Simulation summary

According to rVV10, SiTe in Cmc21 (remark: without LO-TO splitting) has a highest-frequency Γ mode without LO–TO splitting of 474 1/cm.
According to DFT (r2SCAN), Y₃Sc₂Ga₂N₇ in R3̄m, #166 (remark: without LO-TO splitting) has a highest-frequency Γ mode without LO–TO splitting of 636 1/cm.
At the SevenNet-0+D3(BJ) (machine-learned potential) level, ZnAlAsSe in R3m (remark: without LO-TO splitting) shows a highest-frequency Γ mode without LO–TO splitting of 304 1/cm.
At the vdW-DF level, CoPt₃ in Pm3̄m, #221 (remark: without LO-TO splitting) shows a highest-frequency Γ mode without LO–TO splitting of 172 1/cm.
According to MACE-MPA-0 (machine-learned potential), Sn₄Se₅ in I4/m, #87 (remark: without LO-TO splitting) has a highest-frequency Γ mode without LO–TO splitting of 128 1/cm.
According to MACE-MPA-0+D3(BJ) (machine-learned potential), Sn₂O₃ in C2/m, #12 (-1% equibiaxial strain in (001)) (remark: without LO-TO splitting) has a highest-frequency Γ mode without LO–TO splitting of 571 1/cm.
According to DFT (r2SCAN), CsMgZn₃P₃ in Pmm2, #25 (remark: without LO-TO splitting) has a highest-frequency Γ mode without LO–TO splitting of 383 1/cm.
According to DFT (r2SCAN), Ca₂V₂O₇ in P1̄, #2 (remark: without LO-TO splitting) has a highest-frequency Γ mode without LO–TO splitting of 945 1/cm.
At the DFT (r2SCAN) level, InHf₂Ti in P4/mmm, #123 (remark: without LO-TO splitting) shows a highest-frequency Γ mode without LO–TO splitting of 241 1/cm.
At the SevenNet-l3i5 (machine-learned potential) level, HgTaPd in P4/nmm, #129 (using the HgHfPd cell parameters) (remark: without LO-TO splitting) shows a highest-frequency Γ mode without LO–TO splitting of 177 1/cm.
According to hybrid DFT (HSE06), HfPtNiZn in F-43m (remark: without LO-TO splitting) has a highest-frequency Γ mode without LO–TO splitting of 165 1/cm.
At the DFT-PBEsol level, SrCuBiSe₃ in P2₁/m, #11 (remark: without LO-TO splitting) shows a highest-frequency Γ mode without LO–TO splitting of 182 1/cm.
According to vdW-DF-cx, 1T-NbSe₂ (shear strain of +5.4% between the [112̄0] and [0001] directions) (remark: without LO-TO splitting) has a highest-frequency Γ mode without LO–TO splitting of 308 1/cm.
At the DFT-PBEsol level, SrMgAg₅ in I4̄m2, #119 (remark: without LO-TO splitting) shows a highest-frequency Γ mode without LO–TO splitting of 270 1/cm.
According to DFT-PBEsol, La₃Bi₆SbAs₂ in C2/m, #12 (-0.5% equibiaxial strain in (010)) (remark: without LO-TO splitting) has a highest-frequency Γ mode without LO–TO splitting of 136 1/cm.
According to hybrid DFT (HSE06), Ca₃Zn in Pm3̄m, #221 (using the Ca₃Mg cell parameters) (remark: without LO-TO splitting) has a highest-frequency Γ mode without LO–TO splitting of 188 1/cm.
At the PET-OMat-S (machine-learned potential) level, Ge₂SSe in I4̄2d, #122 (remark: doubtful: it relaxed to a cell whose proportions differ from the given one's by over 8%; without LO-TO splitting) shows a highest-frequency Γ mode without LO–TO splitting of 177 1/cm.
At the DFT (r2SCAN) level, Zr₂GeC in R3m, #160 (using the Ti₂GeC cell parameters) (remark: without LO-TO splitting) shows a highest-frequency Γ mode without LO–TO splitting of 699 1/cm.
At the SevenNet-0 (machine-learned potential) level, PbSnSe₂ in R3m, #160 (remark: without LO-TO splitting) shows a highest-frequency Γ mode without LO–TO splitting of 143 1/cm.
In experiments on RbI (Fm-3m), the highest zone-centre phonon is 76 cm⁻¹ (film, far-infrared transmission). According to PET-OMAD-S (machine-learned potential), rock salt RbI (remark: without LO-TO splitting) has a highest-frequency Γ mode without LO–TO splitting of 69 1/cm.
At the hybrid DFT (HSE06) level, Pb₃ZnSe₄ in P4/mmm, #123 (remark: without LO-TO splitting) shows a highest-frequency Γ mode without LO–TO splitting of 193 1/cm.
According to PET-OMat-S (machine-learned potential), Pb₃SnSeTe₃ in P4/mmm, #123 (+3% equibiaxial strain in (001)) (remark: without LO-TO splitting) has a highest-frequency Γ mode without LO–TO splitting of 124 1/cm.
According to DFT (r2SCAN), Ga3AlPAs3 in Pmm2 (+0.75% uniaxial strain along [010]) (remark: without LO-TO splitting) has a highest-frequency Γ mode without LO–TO splitting of 416 1/cm.
According to hybrid DFT (HSE06), Y₂PdCuAl₄ in Amm2, #38 (remark: without LO-TO splitting) has a highest-frequency Γ mode without LO–TO splitting of 355 1/cm.
According to PET-OMat-S (machine-learned potential), BaMgAsH in P3m1 (remark: without LO-TO splitting) has a highest-frequency Γ mode without LO–TO splitting of 933 1/cm.
When unstrained CsAuF6 (R-3) is measured, the highest zone-centre phonon is 640 cm⁻¹ (powder, infrared absorption). According to PBE0-1/3+SOC, CsAuF₆ in R3̄m, #166 (-0.5% equibiaxial strain in (0001)) (remark: without LO-TO splitting) has a highest-frequency Γ mode without LO–TO splitting of 657 1/cm.
According to hybrid DFT (HSE06), GdCuO2 in P63/mmc (at 1.5 GPa) (remark: without LO-TO splitting) has a highest-frequency Γ mode without LO–TO splitting of 733 1/cm.
According to DFT (r2SCAN), CuSi2P3 in Imm2 (at 9 GPa) (remark: without LO-TO splitting) has a highest-frequency Γ mode without LO–TO splitting of 575 1/cm.
At the PET-OMat-S (machine-learned potential) level, LaNiO₄ in P1̄, #2 (under uniaxial strain of +1% in the [001] direction) (remark: without LO-TO splitting) shows a highest-frequency Γ mode without LO–TO splitting of 818 1/cm.
At the CHGNet 0.3.0+D3(BJ) (machine-learned potential) level, In3AlS6 in Cm (remark: without LO-TO splitting) shows a highest-frequency Γ mode without LO–TO splitting of 480 1/cm.
At the DFT (r2SCAN) level, RuPt₄ in I4/m, #87 (remark: without LO-TO splitting) shows a highest-frequency Γ mode without LO–TO splitting of 178 1/cm.
At the PET-MAD-S 1.6+D3(BJ) (machine-learned potential) level, PdPbF₆ in R3̄, #148 (+1% equibiaxial strain in (0001)) (remark: without LO-TO splitting) shows a highest-frequency Γ mode without LO–TO splitting of 558 1/cm.